{"compound": "trigonal ZnAl2", "space_group": "P-3m1, No. 164", "system": "(10-10) surface plane, d_slab = 12.1 Å", "method": "PW91", "remark": "doubtful: it includes the strain energy of another functional's geometry", "γ_surf [J/m^2]": 0.76}
{"compound": "CoAgAl2", "space_group": "P4/mmm", "system": "(110) surface, 4.1 Å film", "method": "DFT (LDA)", "magnetic moment [μ_B/atom]": 0.15}
{"compound": "tetragonal MoWGe2Si2", "space_group": "I4_1md, No. 109", "method": "r²SCAN+SOC", "remark": "doubtful: it includes the strain energy of another functional's geometry", "enthalpy of mixing ΔH_mix from the I4mm end members WGeSi and MoGeSi [meV per atom]": -1.922}
{"compound": "YScAl3N5", "space_group": "Cm", "method": "DFT-PBEsol", "average nearest-neighbor distance around Sc (CN = 6) [angstrom]": 2.207, "average nearest-neighbor distance around Al (CN = 6) [angstrom]": 2.121}
{"compound": "trigonal Sn2GeSeTe2", "space_group": "P3m1, No. 156", "method": "DFT-PBEsol", "unit-cell edge length a [angstrom]": 4.262, "unit cell dimension c [angstrom]": 10.57, "mass density [g/cc]": 6.436, "average nearest-neighbor distance ⟨dNN⟩ [angstrom]": 2.928, "minimum nearest-neighbour distance [angstrom]": 2.877}
{"compound": "orthorhombic CoWMo2Si8", "space_group": "Immm, No. 71", "method": "DFT-PBEsol", "remark": "doubtful: the cell and its end members may not have kept one structure", "enthalpy of mixing ΔH_mix from the Cmmm end members WMoSi4 and CoMoSi4 [meV per atom]": -17.77}
{"compound": "β-Si3N4", "system": "(0001) surface plane, d_slab = 4.4 Å", "method": "DFT-PBEsol", "electron affinity χ [eV]": 4.62, "measured": "Si3N4 (amorphous): electron affinity = 2 eV"}
{"compound": "Ta3CrTe4Se4", "system": "sheet", "method": "DFT (r2SCAN)", "remark": "not the ground state; doubtful: it includes the strain energy of another functional's geometry", "ΔEf [eV/atom]": -0.56}
{"compound": "4H-ZnS", "system": "substitutional Ga impurity at the Zn site (Ga_Zn) (site 1 of 2), 1 out of 16", "method": "DFT-PBEsol", "energy of substitution [eV]": 1.62}
{"compound": "3R-MoS2", "space_group": "R3m, No. 160", "system": "atomically thin sheet, layer count 1", "method": "DFT-PBEsol", "ionization energy [eV]": 6.02, "measured": "MoS2 (2H monolayer, P63/mmc): ionisation energy = 6.02 eV (monolayer, UPS)"}
{"compound": "hexagonal Ba3SSe2", "space_group": "P-6m2, No. 187", "system": "neutral missing Ba atom (v_Ba) (site 2 of 4), 36-site supercell, all Δμ = 0 relative to the elemental phases", "method": "SevenNet-l3i5 (machine-learned potential)", "energy of formation [eV]": 4.74}
{"compound": "rhombohedral GaAl3Sb4", "space_group": "R3m, No. 160", "system": "(11-20) surface plane, d_slab = 8.7 Å", "method": "DFT-PBEsol", "electron affinity χ [eV]": 4.19}
{"compound": "cubic W4GaS8", "space_group": "F-43m, No. 216", "system": "(001) surface plane, d_slab = 14.7 Å", "method": "DFT-PBE", "average nearest-neighbor distance ⟨dNN⟩ [angstrom]": 2.338, "distance between the top and bottom atomic planes of the slab [angstrom]": 12.58, "minimum nearest-neighbour distance [angstrom]": 2.293}
{"compound": "trigonal Hf2SeTe3", "space_group": "P3m1, No. 156", "system": "substitutional As impurity at the Te site (As_Te) (site 3 of 3), 1 out of 12", "method": "rVV10", "density of states N(E) averaged over approximately EF ± 0.4 eV [states/eV per atom]": 0.367}
{"compound": "monoclinic BiSbTe3", "space_group": "C2/m, No. 12", "system": "atomically thin sheet, layer count 2", "method": "DFT (LDA)", "electron affinity χ [eV]": 4.65}
{"compound": "α-quartz GeO2", "space_group": "P3221", "method": "DFT-PBEsol", "atomic volume [Å3/atom]": 13.6, "measured": "volume = 13.53 Å³/atom (diffraction)"}
{"compound": "Cr2AsPS8", "system": "atomically thin sheet", "method": "hybrid DFT (HSE06)", "magnetic moment [μ_B/atom]": 0.50}
{"compound": "rhombohedral NaLiCl2", "space_group": "R-3m, No. 166", "system": "(11-20) surface plane, d_slab = 7.5 Å", "method": "DFT-PBEsol", "ionization energy [eV]": 6.55}
{"compound": "4H-SnS2", "system": "atomically thin sheet, layer count 3", "method": "HSE06@PBE", "computed Eg [eV]": 2.10, "measured": "bulk SnS2 (4-layer polytype, P63mc): band gap = 2.22 eV (optical absorption)"}
{"compound": "Ni2SeS", "space_group": "P-6m2", "system": "(11-20) surface, 3.6 Å film", "method": "SevenNet-0 (machine-learned potential)", "γ_surf [J/m^2]": 0.00}
{"compound": "trigonal Na2PdC2", "space_group": "P-3m1, No. 164", "system": "(11-20) surface plane, d_slab = 8.9 Å", "method": "HSE06@PBE", "ionization energy [eV]": 4.63}
{"compound": "In6PAs3Sb2", "space_group": "Cm", "system": "Sn substituting for In (site 2 of 6), 1 in 12", "method": "DFT-PBE", "density of states N(E) averaged over approximately EF ± 0.4 eV [states/eV per atom]": 0.395}
{"compound": "NiSi3P4", "space_group": "Fmm2", "system": "As substituting for Si (site 2 of 2), under +0.75% of biaxial strain in the (110) plane, 1 in 12", "method": "DFT-PBEsol", "unit-cell edge length a [angstrom]": 7.291, "lattice constant b [angstrom]": 7.356, "unit cell dimension c [angstrom]": 10.43, "mean dopant-site bond length (CN = 4) [angstrom]": 2.378, "change in average atomic volume [%]": 0.350}
{"compound": "monoclinic TiIrSi2", "space_group": "P2_1/m, No. 11", "method": "DFT (r2SCAN)", "remark": "doubtful: it includes the strain energy of another functional's geometry", "ΔEf [eV/atom]": -0.63}
{"compound": "rhombohedral Sn2SSe", "space_group": "R-3m, No. 166", "system": "(11-20) surface plane, d_slab = 6.3 Å", "method": "hybrid DFT (HSE06)", "remark": "doubtful: the step to a band edge, which was taken from another method's bands, may not hold here", "computed Eg [eV]": 0.00}
{"compound": "trigonal SnGe2SeTe2", "space_group": "P3m1, No. 156", "system": "(11-20) surface plane, d_slab = 8.4 Å", "method": "DFT-PBEsol", "average nearest-neighbor distance ⟨dNN⟩ [angstrom]": 2.709, "distance between the top and bottom atomic planes of the slab [angstrom]": 6.552, "minimum nearest-neighbour distance [angstrom]": 2.586}
{"compound": "Mg4CdO5", "space_group": "Immm", "system": "(010) surface, 8.7 Å film", "method": "PBE+D3(BJ)", "ionization energy [eV]": 4.96}
{"compound": "YLuB4C4", "space_group": "P4/m", "system": "neutral C interstitial, 40-atom cell, from the pure elements", "method": "SevenNet-l3i5 (machine-learned potential)", "energy of formation [eV]": 3.22}
{"compound": "rhombohedral LaGaO3", "system": "substitutional Zn impurity at the Ga site (Zn_Ga), 1 out of 6", "method": "DFT-PBE", "energy of substitution [eV]": 2.77}
{"compound": "monoclinic MoWSe4", "space_group": "C2/m, No. 12", "system": "atomically thin sheet, layer count 1", "method": "HSE06@PBE", "computed Eg [eV]": 2.05, "measured": "Mo0.5W0.5Se2 (monolayer, P63/mmc): optical gap = 1.57 eV (monolayer, 300 K, photoluminescence)"}
{"compound": "rhombohedral MgSnCS", "space_group": "R3m, No. 160", "system": "(11-20) surface plane, d_slab = 3.8 Å", "method": "hybrid DFT (HSE06)", "ionization energy [eV]": 5.68}
{"compound": "trigonal TaNbN", "space_group": "P31m, No. 157", "system": "substitutional C impurity at the N site (C_N) (site 2 of 2), 1 out of 9", "method": "DFT-PBEsol", "energy of substitution [eV]": 1.39}